Calculations on CSiO4 (F-43m) with PBE0 yield a calculated bandgap of 8.32 eV.

Calculations on rock-salt CaTe (Fm-3m) with HSE06@PBE yield a calculated bandgap of 2.31 eV. In the lab, it shows an optical gap of 4.1 eV.

With HSE06@PBE, we obtain for willemite-II silicon nitride a calculated bandgap of 5.56 eV. In the lab, Si3N4 (amorphous) shows a band gap of 5.0 eV (stoichiometric).

Calculations on orthorhombic iron disulphide with GW (G0W0@PBE) (remark: doubtful: differences from other cells or methods may come from unequal k-meshes, smearings or other settings) yield a calculated bandgap of 0.65 eV.

With DFT (r2SCAN), we obtain for PtBaSi3 (I4mm) a calculated bandgap of 0.00 eV. In the lab, it shows a band gap of 0 eV (a metal, no gap).

Calculations on Pb2ZrNbO6 (P4/mmm) (+2.4% shear strain between [110] and [001]) with DFT (PBEsol) yield a calculated bandgap of 0.00 eV.

Calculations on FeSi-type RuSi (P213) (-1.5% biaxial strain in the (001) plane) with PBE0 (remark: doubtful: the step to a band edge, which was taken from another method's bands, may not hold here) yield a calculated bandgap of 1.31 eV. Measurements on unstrained RuSi (P213) find a band gap of 0.26 eV (electrical transport).

With WC, we obtain for IrCoSi2 (P21) a calculated bandgap of 0.00 eV.

Calculations on rhombohedral antimony (-1.5% equibiaxial strain in (10-10)) with DFT-LDA yield a calculated bandgap of 0.00 eV. In the lab, unstrained Sb (amorphous) shows a band gap of 0.1 eV.

With DFT-LDA, we obtain for Al2GaP2As (Cm) a calculated bandgap of 1.33 eV.

Calculations on InTiBi2O6 (Amm2) with AM05 yield a calculated bandgap of 0.00 eV.

With SCAN, we obtain for TaNbAl4 (P2) (on the lattice of TaNbSi4) a calculated bandgap of 0.00 eV.

With mBJ, we obtain for Li2TaNbO6 (P4/mmm) a calculated bandgap of 2.38 eV.

Calculations on orthorhombic tridymite (silicon dioxide) (C2221) with PW91 yield a calculated bandgap of 6.33 eV. As measured, SiO2 (phase not stated) has a band gap of 9.0 eV (300 K).

Calculations on LiNbO3-type ZnSnO3 (R3c) with DFT (PBEsol) yield a calculated bandgap of 1.28 eV. Experimentally, it has a band gap of 3.4 eV.

Calculations on MgCdW2O6 (R3) with DFT (PBE) yield a calculated bandgap of 0.00 eV.

With HSE06@PBE, we obtain for Ga8Te3Se3S2 (Cm) (+4.5% [010] uniaxial strain, lateral dimensions fixed) a calculated bandgap of 0.88 eV.

With r²SCANh, we obtain for Pd3Nb2S8 (Pbam) (on the lattice of Pd3Nb2Se8) (remark: doubtful: a control may not isolate what it is meant to, or may not be quite as described) a calculated bandgap of 1.40 eV.

Calculations on CuW3 (Cmmm) (4.5 GPa) with DFT (PBEsol) yield a calculated bandgap of 0.00 eV.

With DFT (PBE), we obtain for YPtBi (yttrium platinum bismuthide) (F-43m) a calculated bandgap of 0.00 eV.

Calculations on SnSi2O6 (C222) (at 12 GPa) with hybrid DFT (HSE06) yield a calculated bandgap of 3.89 eV.

Calculations on LiInHf2O6 (R3) (+2% uniaxial strain along [0001]) with DFT (PBE) yield a calculated bandgap of 4.07 eV.

With DFT (r2SCAN), we obtain for AlTaZrC (P-3m1) (in the TiTaAlC lattice) a calculated bandgap of 0.00 eV.

With DFT-LDA, we obtain for rock-salt thallous bromide (Fm-3m) (+2.4% [001] uniaxial strain, lateral dimensions fixed) a calculated bandgap of 1.84 eV. Measurements on unstrained TlBr (cubic, Pm-3m) find a band gap of 2.68 eV (298 K).